Computed values

La4Ir2Te (No. 166)
functional: r2SCAN+D4
formation energy: -1.0 eV/atom

MgCd2Te3 (Cc)
functional: a fit to the RPA's screening (on r2SCAN's bands)
inverse range of the screening: 1.12 Å⁻¹

LaNiN3 (C2/m)
functional: r2SCAN
calculated least direct gap: 0.64 eV

Au2GeTe2S (Cmc21)
functional: HSE06+D3
net magnetic moment: 0.0 μB/atom

Sr2F5 (Ibam), (110) surface
functional: r2SCAN
work function: 7.0 eV

Cu2InBS4 (I-42m)
functional: HSE06
calculated band gap: 1.4 eV

Zn3In2Te6 (R3)
functional: HSE06
calculated least direct gap: 1.56 eV
calculated band gap with spin-orbit coupling: 1.25 eV

Pm2InTe (No. 63)
functional: r2SCAN+rVV10
remark: 4f moments left out
net magnetic moment: 0.0 μB/atom

kesterite-type CZTSe
functional: HSE06
volume: 23 Å³/atom
measured: Cu2ZnSnSe4 (I-42m): volume 22.93 Å³/atom (diffraction)

Y11Ir4Tl9 (No. 65)
functional: r2SCAN
bulk modulus: 72 GPa

K3VO4 (potassium orthovanadate) (No. 121), (101) surface
functional: r2SCAN
adsorption energy of whole H2 in r2SCAN: -0.20 eV

TlBO3 (R-3c)
functional: G₀W₀@r2SCAN
calculated band gap by G0W0: 2.60 eV

Ca32HfTi7N32 (No. 1), (111) surface
functional: r2SCAN
remark: may be polar
surface energy: 1.3 J/m2

ScTiN2 (No. 166), dilute Ca solute
functional: r2SCAN
heat of solution of Ca: -1.19 eV
heat of solution of Ca at saturation: 0.45 eV
change of volume by one atom of Ca: 4.3 Å³

LaRuSi3 (No. 107)
functional: r2SCAN
formation energy: -0.7 eV/atom

Ti2Mn4Al3 (P-3m1)
functional: r2SCAN
density: 5.15 g/cm³
energy above competing phases: 23 meV/atom
cohesive energy: 3.99 eV/atom
states at Fermi level: 0.46 per eV per atom